Calculated properties

PBE+U predicts that CaCrTaO5 (space group C2/c) has a volume of 13.7 Å³ per atom.
MACE-MPA-0 (machine-learned potential) gives Pb2ZrTiO6 (space group P4/mmm) a volume of 13.8 Å³ per atom.
PBEsol gives InAl2Sb3 (space group I-4m2) a volume of 31.0 Å³ per atom.
PBEsol+D3 gives Si2GeO6 (space group C222) a volume of 14.5 Å³ per atom.
PBE+D3(BJ) predicts that Ga4TeSe2S (space group P3m1) has a volume of 25.1 Å³ per atom.
SevenNet-0 (machine-learned potential) gives zincblende AlSb ((001) in-plane biaxial strain of -1.5%) a volume of 29.8 Å³ per atom. Experimentally, unstrained AlSb (F-43m) has a volume of 28.86 Å³/atom (diffraction).
SevenNet-0 (machine-learned potential) gives CsCl-type LaCd a volume of 30.6 Å³ per atom. As measured, LaCd (Pm-3m) has a volume of 29.66 Å³/atom (diffraction).
PBEsol predicts that epsilon-Fe3N ((11-20) in-plane biaxial strain of +1%) has a volume of 9.8 Å³ per atom. In experiments on unstrained Fe3N (P6322), the volume is 10.58 Å³/atom (diffraction).
PBE predicts that BaSr2Ru3O9 (space group Cmmm) has a volume of 12.7 Å³ per atom.
MACE-MPA-0 (machine-learned potential) predicts that perovskite-type RbNbO3 (space group Amm2) has a volume of 14.6 Å³ per atom. In experiments on it, the volume is 13.63 Å³/atom (300 K, diffraction).
MACE-MPA-0+D3(BJ) (machine-learned potential) gives KGaSnO4 (space group P6_3) a volume of 18.4 Å³ per atom.
LDA gives LiIn3 (space group Pm-3m) a volume of 21.5 Å³ per atom.